Computed values

According to DFT (PBEsol), cubic ScB12 ((110) in-plane biaxial strain of -2.25%) has an average volume per atom of 7.4 Å^3/atom. In the lab, unstrained ScB12 (Fm-3m) shows a volume of 7.80 Å³/atom (diffraction).
According to DFT (PBEsol), K2TaNbO6 in R3m has an average volume per atom of 12.7 Å^3/atom.
At the GFN1-xTB (tight binding) level, ordered Ga0.25Al0.75As in Cm (Cm atomic arrangement with 46% mixed pairs) shows an average volume per atom of 22.2 Å^3/atom.
According to DFT (r2SCAN), ordered PbS0.8Se0.2 in C2/m ((001) in-plane biaxial strain of -1.5%) has an average volume per atom of 26.7 Å^3/atom.
According to PBE+U, Eu6Ag8Cu15 in Fm-3m has an average volume per atom of 18.5 Å^3/atom.
According to DFT (LDA), ZnIn2S4 in Fd-3m (+0.8% uniaxial strain along [111]) has an average volume per atom of 20.7 Å^3/atom. When unstrained ZnIn2S4 (Fd-3m) is measured, the volume is 21.21 Å³/atom (diffraction).
At the DFT (r2SCAN) level, tetragonal SrC2 in I4/mmm (ε_[110] = +3%, uniaxial) shows an average volume per atom of 19.5 Å^3/atom. As measured, unstrained SrC2 (I4/mmm) has a volume of 19.09 Å³/atom (diffraction).
According to PET-OMat-S (machine-learned potential), Ruddlesden-Popper Sr3Fe2O6 ((110) in-plane biaxial strain of -2.4%) has an average volume per atom of 13.8 Å^3/atom.
According to DFT (PBE), pyrite-type IrO2 has an average volume per atom of 9.9 Å^3/atom. Experimentally, IrO2 (P42/mnm) has a volume of 10.68 Å³/atom (diffraction).
According to PET-OMAD-S (machine-learned potential), zinc-blende GeC (ε_[111] = +2.4%, uniaxial) has an average volume per atom of 12.1 Å^3/atom.
At the DFT (LDA) level, BiGeSbTe4 in I-4m2 shows an average volume per atom of 31.5 Å^3/atom.
At the DFT (LDA) level, ordered Ga0.5In0.5As0.5Sb0.5 in Pmm2 shows an average volume per atom of 27.7 Å^3/atom.
At the DFT (PBEsol) level, VAlO3 in R32 shows an average volume per atom of 9.2 Å^3/atom.
At the DFT (r2SCAN) level, TiCl2 in Fm-3m shows an average volume per atom of 20.5 Å^3/atom.
According to MACE-MPA-0 (machine-learned potential), ZrNi2 in Fd-3m has an average volume per atom of 14.0 Å^3/atom. Measurements on ZrNi2 (Fd-3m) find a volume of 13.84 Å³/atom (diffraction).
At the MACE-MPA-0 (machine-learned potential) level, EuSrTi2O6 in I-42m (-1% biaxial strain in the (100) plane) shows an average volume per atom of 12.1 Å^3/atom.
At the rVV10 level, alpha-BeCl2 in Ibam ((100) in-plane biaxial strain of +1%) shows an average volume per atom of 21.9 Å^3/atom. In the lab, unstrained BeCl2 (Ibam) shows a volume of 22.58 Å³/atom (diffraction).
According to PBEsol+D3, Al3SbAs2 in P3m1 ((0001) in-plane biaxial strain of -4.5%) has an average volume per atom of 23.0 Å^3/atom.
According to DFT (PBE), SrSnP in P-6m2 has an average volume per atom of 28.5 Å^3/atom.
At the PET-OMat-S (machine-learned potential) level, BaZnCO3F2 in P6_3/m ((10-10) in-plane biaxial strain of +1.5%) shows an average volume per atom of 13.5 Å^3/atom. In the lab, unstrained BaZnCO3F2 (P63/m) shows a volume of 12.56 Å³/atom (diffraction).
At the MACE-MPA-0 (machine-learned potential) level, ordered Sc0.5In0.5N in Pmn2_1 shows an average volume per atom of 15.4 Å^3/atom.
According to DFT (PBEsol), Au5Ga in R32 has an average volume per atom of 16.8 Å^3/atom.
According to PET-OMat-S+D3(BJ) (machine-learned potential), RbBr in Pm-3m has an average volume per atom of 34.7 Å^3/atom. In experiments on RbBr (Fm-3m), the volume is 40.65 Å³/atom (diffraction).
At the DFT (r2SCAN) level, NbTi2Mo3N6 in P3m1 (under an applied pressure of 7.5 GPa) shows an average volume per atom of 9.7 Å^3/atom.